Computed values

compound, symmetry, case, method, remark, V/N [Å^3/atom], measured
MnP4 (manganese tetraphosphide), I4/mmm, started as I4/mmm, DFT-PBE, not the ground state, 15, MnP4 (P-1): volume 14.60 Å³/atom (diffraction)
HfNbO4, Pmmn, +1.5% biaxial strain in the (001) plane, PET-OMAD-S (machine-learned potential), -, 11, -
CrTiCN, P4/mmm, -, DFT (LDA), not the ground state, 9, -
Ca3PbS, Pm-3m, at 1 GPa, PW91, -, 30, -
ordered MoAs0.75P0.25, C2, -1% biaxial strain in the (100) plane, DFT (LDA), -, 15, -
Hf2ZrTiO8, P2/m, -, DFT-PBEsol, -, 12, -
stannite-type Cu2HgSnSe4, -, -, WC, -, 25, volume 24.25 Å³/atom (diffraction)
Ni6Ge2P, P-62m, at 6 GPa, DFT-PBEsol, -, 11, -
SnC (tin carbide), P63mc, +1.5% uniaxial strain along [1-100], WC, -, 17, -
NaSb, P21/c, -, DFT (r2SCAN), -, 30, volume 29.80 Å³/atom (diffraction)
In3GaAsSb3, Amm2, -, DFT-PBEsol, -, 31, -
ordered BiTe0.25Se0.75, R-3m, -, PET-MAD-S 1.6 (machine-learned potential), -, 29, -
CdZnTi2O6, R3, -0.5% biaxial strain in the (0001) plane, DFT-PBEsol, -, 11, -
ordered Ag3P0.5As0.5, P4/mmm, -, PET-OMAD-S (machine-learned potential), -, 17, -
ordered Cs0.5K0.5Cl, R-3m, at 4 GPa, DFT-PBEsol, -, 30, -
NaLaZr2O6, Amm2, -, MACE-MPA-0 (machine-learned potential), -, 15, -
Cs2S3 (dicesium trisulfide), Cmc21, -, DFT (LDA), -, 30, volume 34.21 Å³/atom (diffraction)
Mn3PtAs, P-4m2, -, DFT-PBEsol, -, 18, -
InAlS3, R-3, -, WC, -, 20, -
CdGa2S4 (cadmium thiogallate), Cccm, -, PET-OMat-S (machine-learned potential), -, 22, CdGa2S4 (I-4): volume 22.37 Å³/atom (diffraction)
Au2AgCu, Fm-3m, -, EAM (force field), -, 16, -
Ba3ZrTi2O9, Cmm2, at 5 GPa, PET-OMat-S (machine-learned potential), -, 14, -
ordered Sn0.5Si0.5O2, Pnc2, -, SevenNet-0 (machine-learned potential), doubtful: it relaxed to a cell whose proportions differ from the given one's by over 8%, 11, -
PdSi, Pm-3m, at 1.5 GPa, DFT-PBE, -, 14, PdSi (Pnma) at ambient pressure: volume 14.51 Å³/atom (diffraction)
Al4HfZrC5, R3m, at 3 GPa, PET-OMAD-S (machine-learned potential), -, 12, -
FeSi-type ruthenium monosilicide, P213, -, DFT (LDA), -, 13, -
rock-salt lead selenide, -, -, SCAN, -, 29, "volume 28.67 Å³/atom (298 K, diffraction)"
GaAl2B3P6, P3m1, -, DFT (r2SCAN), -, 16, -
zinc-blende gallium phosphide, F-43m, -, DFT-PBEsol, -, 20, volume 20.24 Å³/atom (diffraction)
wurtzite zinc telluride, P63mc, -, RPBE, -, 31, volume 27.59 Å³/atom (diffraction)
Cu2InAlO4, P-3m1, -2% biaxial strain in the (10-10) plane, DFT-PBEsol, -, 12, -
ordered CdSe0.2Te0.8, I-4, +4.5% uniaxial strain along [110], DFT-PBEsol, -, 33, -